Calculations on Na3BiSe4 (space group I-43m) with PET-OMAD-S (machine-learned potential) yield a volume of 25.4 Å³ per atom.
Calculations on Sc2InGa2N5 (space group R-3m) with LAK yield a volume of 11.1 Å³ per atom.
In the lab, SbAs (R-3m) shows a volume of 25.35 Å³/atom (diffraction). With DFT-PBEsol, we obtain for SbAs (space group Pm-3m) a volume of 22.0 Å³ per atom.
With DFT-r2SCAN, we obtain for RuCo2PdSi8 (space group Pmmm) a volume of 13.8 Å³ per atom.
With PBE+D3(BJ), we obtain for CdZnSSe (space group P3m1) (+1.2% (0001) biaxial strain) a volume of 24.1 Å³ per atom.
Calculations on InSb3Se6 (space group R3m) with PBE+D3(BJ) yield a volume of 26.0 Å³ per atom.
Calculations on Pb2ZrHfO6 (space group P4/mmm) with DFT-PBE yield a volume of 14.4 Å³ per atom.
With LDA+U, we obtain for VI2 (space group P-3m1) a volume of 30.7 Å³ per atom.
With DFT-PBEsol, we obtain for ZrTaWN3 (space group P3m1) a volume of 10.7 Å³ per atom.
With rigid-ion Morse (force field), we obtain for SnGeSi2O8 (space group Imm2) (+0.5% axial strain in the [010] direction) a volume of 9.6 Å³ per atom.
As measured, LiZn (Fd-3m) has a volume of 15.14 Å³/atom (diffraction). Calculations on LiZn (space group I41/amd) with DFT-PBEsol yield a volume of 14.0 Å³ per atom.
With vdW-DF2, we obtain for CdHfO3 (space group R3c) a volume of 13.8 Å³ per atom.
Calculations on TaNbC (space group P-3m1) (+1.5% (11-20) biaxial strain) with optB86b-vdW yield a volume of 14.2 Å³ per atom.
Calculations on MgCoAu (space group Amm2) (pressurized to 5 GPa) with SevenNet-0 (machine-learned potential) (remark: doubtful: it relaxed to a cell whose proportions differ from the given one's by over 8%) yield a volume of 15.0 Å³ per atom.
Calculations on Co6GeSi2 (space group P-62m) with DFT-PBE yield a volume of 11.6 Å³ per atom.
With DFT-PBE, we obtain for Sn5Si7 (space group P3m1) (+0.8% (10-10) biaxial strain) a volume of 26.7 Å³ per atom.
With PET-OMat-S (machine-learned potential), we obtain for Rb2PtF6 (space group P-3m1) a volume of 17.6 Å³ per atom.
Calculations on TiSSe (space group C2/m) with PBE+D3(BJ) yield a volume of 19.3 Å³ per atom.
In the lab, Sn (I41/amd) shows a volume of 27.06 Å³/atom (298 K, diffraction). With DFT-r2SCAN, we obtain for beta-Sn (space group I41/amd) a volume of 27.6 Å³ per atom.
Calculations on YSc4InN6 (space group Amm2) (-1.2% (001) biaxial strain) with DFT-PBEsol yield a volume of 13.8 Å³ per atom.
With DFT-PBEsol, we obtain for NbMo3 (space group Cmmm) a volume of 15.8 Å³ per atom.
In the lab, Ti (P63/mmc) shows a volume of 17.66 Å³/atom (diffraction). Calculations on fcc Ti with DFT-r2SCAN yield a volume of 17.4 Å³ per atom.
With PET-OMAD-S (machine-learned potential), we obtain for Y6InAlN8 (space group P-42m) a volume of 16.5 Å³ per atom.
With CHGNet 0.3.0 (machine-learned potential), we obtain for La4B2N5 (space group C2/m) (-0.8% axial strain in the [100] direction) a volume of 15.1 Å³ per atom.
With DFT-PBE, we obtain for Mg3CrAu10Hg2 (space group Pmm2) a volume of 18.2 Å³ per atom.
Calculations on In3PSb2 (space group I4/mmm) with PET-MAD-S 1.6 (machine-learned potential) yield a volume of 25.7 Å³ per atom.
With MACE-MPA-0 (machine-learned potential), we obtain for BiNiO3 (space group R3c) (-0.8% biaxial strain in the (0001) plane) (remark: doubtful: it relaxed to a cell whose proportions differ from the given one's by over 8%) a volume of 12.6 Å³ per atom.
Experiment gives Ag (P63/mmc) a volume of 17.81 Å³/atom (diffraction). Calculations on hexagonal close-packed Ag with revPBE+D3(BJ) yield a volume of 16.7 Å³ per atom.
When unstrained Al2Cu (I4/mcm) is measured, the volume is 14.96 Å³/atom (diffraction). With DFT-PBEsol, we obtain for khatyrkite (Al2Cu) (+1% (001) biaxial strain) a volume of 14.7 Å³ per atom.
With DFT-PBE, we obtain for Ta2Nb3N5 (space group Cm) (+2% (001) biaxial strain) a volume of 11.3 Å³ per atom.
Experimentally, unstrained LuFe2O4 (R-3m) has a volume of 12.34 Å³/atom (diffraction). Calculations on LuFe2O4 (space group C2/m) (-1% (001) biaxial strain) with MACE-MPA-0 (machine-learned potential) yield a volume of 13.0 Å³ per atom.
Calculations on TaNb3 (space group Fm-3m) with DFT-r2SCAN yield a volume of 18.0 Å³ per atom.